Simulation summary

| formula | space group | case | experimental value | theory | remark | result |
|---|---|---|---|---|---|---|
| GaSBr | Pmmn | - | - | GW (G₀W₀@PBE) | - | calculated smallest direct gap 2.422 eV |
| cubic palladium | Fm-3m, #225 | under uniaxial strain of -0.5% in the [111] direction | unstrained Pd (Fm-3m): volume = 14.75 Å³/atom (diffraction) | RPBE | - | volume 15.7 Å³/atom |
| hexagonal molybdenum monophosphide | - | - | - | revPBE | doubtful: it includes the strain energy of another functional's geometry | formation energy -0.63 eV/atom |
| hexagonal CoCu | P-6m2, #187 | biaxial ε<sub>∥</sub> = +0.75%, (10-10) plane | - | DFT-PBE | - | magnetic moment 0.81 μB/atom |
| orthorhombic NbPt<sub>2</sub>Ti<sub>3</sub> | Pmc2<sub>1</sub>, #26 | - | - | DFT (LDA) | - | density of states within about 0.4 eV of the Fermi level 0.873 states/eV per atom |
| trigonal In<sub>2</sub>Ga<sub>4</sub>As<sub>5</sub>Sb | P3m1, #156 | under uniaxial strain of -2% in the [11-20] direction | - | GFN1-xTB (tight binding) | - | volume 25.4 Å³/atom |
| orthorhombic B<sub>4</sub>NP<sub>2</sub>As | Amm2, #38 | - | - | GFN1-xTB (tight binding) | doubtful: the cell is unstable against strain in DFT | shear modulus (Hill average) 129.6 GPa; Young's modulus (Hill average) 317.6 GPa; Poisson's ratio (Hill average) 0.225; Vickers hardness (empirical estimate) 19.57 GPa; longitudinal speed of sound in a polycrystal 9.878 km/s; transverse speed of sound in a polycrystal 5.884 km/s |
| rhombohedral iron palladium | R-3m, #166 | spin-unpolarized | - | DFT-r2SCAN | - | density of states within about 0.4 eV of the Fermi level 1.924 states/eV per atom |
| hexagonal Ti<sub>3</sub>C<sub>2</sub>Si | P6<sub>3</sub>/mmc, #194 | biaxial ε<sub>∥</sub> = +1.5%, (0001) plane | unstrained Ti3C2Si (P63/mmc): volume = 11.89 Å³/atom (diffraction) | CHGNet 0.3.0 (machine-learned potential) | - | volume 12.2 Å³/atom |
| tetragonal hafnium dioxide | - | - | HfO2 (monoclinic, P21/c): band gap = 6.0 eV (approximate) | DFT-HSE06 | - | calculated band gap 6.33 eV |
| tetragonal Mn<sub>3</sub>Se<sub>2</sub> | P4mm, #99 | under +4.5% shear between [100] and [001] | - | WC | - | density of states within about 0.2 eV of the Fermi level 0.913 states/eV per atom; spin polarisation near the Fermi level -20.79 %; largest spin moment on one atom 3.148 μB |
| MgLa2Ge2 | P4/mbm | - | - | PET-OMat-S (machine-learned potential) | - | volume 26.2 Å³/atom |
| hexagonal rhenium diboride | - | under uniaxial strain of +2% in the [1-100] direction | unstrained ReB2 (P63/mmc): volume = 9.08 Å³/atom (diffraction) | PET-OMat-S (machine-learned potential) | - | volume 9.3 Å³/atom |
| TiSnF<sub>8</sub> | - | atomically thin sheet, +2% equibiaxial in-plane strain | - | HSEsol | - | ionization potential 12.48 eV |
| In5Ga3Se5S3 | Pm | - | - | r2SCAN+rVV10 | doubtful: it includes the strain energy of another functional's geometry | formation energy -0.67 eV/atom |
| Mo3 Re1 S4 Te4 | Pm, #6 | under biaxial strain of +1.6% in the (001) plane | - | rev-vdW-DF2 | - | density of states within about 0.4 eV of the Fermi level 0.387 states/eV per atom; energy relative to the unstrained cell 6.241 meV/atom; mean in-plane stress, positive in tension 2.916 GPa |
| trigonal AgCu<sub>5</sub>Cl<sub>6</sub> | P3m1, #156 | under uniaxial strain of +0.75% in the [11-20] direction | - | DFT (LDA) | - | volume 18.6 Å³/atom |
| cubic Ca<sub>3</sub>AsCl<sub>3</sub> | Pm-3m, #221 | - | - | AM05 | - | volume 26.6 Å³/atom |
| orthorhombic Sr<sub>2</sub>PdO<sub>3</sub> | Immm, #71 | biaxial ε<sub>∥</sub> = +1.2%, (001) plane | - | DFT-PBE | - | longest distance from Sr to its first shell of neighbours 2.736 Å; strain normal to the (001) plane -0.541 % |
| trigonal Si<sub>2</sub>GeC | P3m1, #156 | - | - | DFT-PBE | - | density of states at the Fermi level 0.257 states/eV per atom; mean Fermi velocity 5.135 10⁵ m/s |
| baddeleyite (zirconium oxide) | - | (010) biaxial strain, ε<sub>∥</sub> = -1.5%, ε<sub>⊥</sub> = 0 | - | PET-OMat-S (machine-learned potential) | - | energy relative to the unstrained cell 5.990 meV/atom; mean in-plane stress, positive in tension -4.935 GPa |
| monoclinic ordered W<sub>0.5</sub>Mo<sub>0.5</sub>S<sub>1.25</sub>Te<sub>0.75</sub> | Cm, #8 | - | - | PBE+D3(BJ) | - | hole mass (harmonic mean over directions) 1.216 m_e |
| Fe2Ru3Ni3 | Pmmm | -1.2% uniaxial strain along [010] | - | DFT-PBEsol | - | density of states within about 0.2 eV of the Fermi level 1.088 states/eV per atom; spin polarisation near the Fermi level 2.08 %; largest spin moment on one atom 2.356 μB; energy relative to the unstrained cell 1.184 meV/atom; uniaxial stress, positive in tension -2.787 GPa |
| SnSb<sub>2</sub>S<sub>2</sub>Te<sub>2</sub> | - | atomically thin sheet, -0.5% equibiaxial in-plane strain | - | r2SCAN+rVV10 | - | calculated smallest direct gap 0.560 eV |
| tetragonal CABB | P4/mmm, #123 | under uniaxial strain of +3% in the [100] direction | - | DFT-PBEsol | - | volume 36.6 Å³/atom |
| monoclinic CoNi<sub>3</sub>Si<sub>4</sub> | Pm, #6 | biaxial ε<sub>∥</sub> = +1.5%, (010) plane | - | DFT-PBEsol | - | lattice constant a 5.236 Å; lattice constant b 3.137 Å; lattice constant c 5.723 Å; density 6.137 g/cm³; mean distance to the nearest neighbour 2.263 Å; shortest distance from Co to its first shell of neighbours 2.250 Å |
| triclinic YSc<sub>2</sub>In<sub>2</sub>N<sub>5</sub> | P1, #1 | - | - | SevenNet-l3i5 (machine-learned potential) | - | formation energy -0.99 eV/atom |
| tetragonal MnFe<sub>3</sub>Pd<sub>2</sub>Pt<sub>2</sub> | P4mm, #99 | - | - | DFT-PBEsol | - | density of states within about 0.2 eV of the Fermi level 0.688 states/eV per atom; spin polarisation near the Fermi level -49.82 %; largest spin moment on one atom 3.707 μB |
| orthorhombic WMo<sub>2</sub>VS<sub>8</sub> | Imm2, #44 | under +2.25% shear between [001] and [010] | - | GFN1-xTB (tight binding) | doubtful: it relaxed to a cell whose proportions differ from the given one's by over 8% | density of states within about 0.4 eV of the Fermi level 0.394 states/eV per atom; energy relative to the unstrained cell 0.131 meV/atom; shear stress 0.106 GPa |
| hexagonal LiCuS | P6<sub>3</sub>/mmc, #194 | (0001) biaxial strain, ε<sub>∥</sub> = +3%, ε<sub>⊥</sub> = 0 | - | DFT-PBE | - | electron effective mass 0.12 m_e |
| tetragonal TaNbS<sub>5</sub> | I4mm, #107 | - | - | DFT-PBEsol | - | density 3.067 g/cm³; mean distance to the nearest neighbour 2.311 Å; lattice constant a 6.434 Å; lattice constant c 11.36 Å; mean distance from the S site to its 2 nearest neighbours 2.330 Å |
| HfSnS2Se2 | P3m1 | -1.5% uniaxial strain along [11-20] | - | r2SCAN+D3(BJ) | - | mean transverse strain 0.327 % |